DFT results

WMo3Se4Te4 (P3m1), +3.38% shear strain between [1-100] and [11-20]
functional: OFR2
computed smallest direct gap: 0.496 eV

PMCA copper zinc tin sulfide, -1.2% biaxial strain in the (001) plane
functional: HSEsol
computed smallest direct gap: 1.206 eV
energy relative to the unstrained cell: 1.903 meV/atom
mean in-plane stress, positive in tension: -1.163 GPa

In4SeS3 (Cm, No. 8), +0.5% biaxial strain in the (100) plane
functional: LDA
computed smallest direct gap: 0.405 eV

Ag2HgGeS4 (I-42m, No. 121), -3% biaxial strain in the (001) plane
functional: WC
computed smallest direct gap: 0.251 eV

Rb2CdSnBr6 (R3)
functional: GW (G0W0 from r²SCAN)
computed smallest direct gap: 3.661 eV

SiSe2 (P6322)
functional: r²SCAN+D3(BJ)-ATM
computed smallest direct gap: 0.958 eV

InAlP2 (R3m, No. 160), +3% biaxial strain in the (11-20) plane, other dimensions held
functional: evGW0@r²SCAN
computed smallest direct gap: 1.852 eV
experimental value: Al0.5In0.5P (alloy, F-43m): smallest direct gap 2.61 eV (film, 6e+17 carriers per cm³, p-type cladding layer in laser structure, photoreflectance)

cubic potassium tantalum oxide
functional: LMBJ
computed smallest direct gap: 4.446 eV
experimental value: smallest direct gap 4.35 eV (single crystal, spectroscopic ellipsometry)

3R-molybdenum(IV) selenide (R3m, No. 160), -1.2% biaxial strain in the (0001) plane
functional: r²SCAN+D3(BJ)
computed smallest direct gap: 1.694 eV
experimental value: unstrained MoSe2 (P63/mmc): smallest direct gap 1.54 eV (spectroscopic ellipsometry)

rutile stannic oxide, +2.4% uniaxial strain along [100], other dimensions held
functional: DSH
computed smallest direct gap: 3.827 eV
experimental value: unstrained SnO2 (rutile, P42/mnm): band gap 3.6 eV (direct, low temperature)

SrBi2O4 (C2/m, No. 12), -1% uniaxial strain along [001]
functional: RS-DDH+SOC
computed smallest direct gap: 4.146 eV

BeZn3Se4 (Pm, No. 6), +0.8% biaxial strain in the (010) plane
functional: r²SCAN0
computed smallest direct gap: 3.834 eV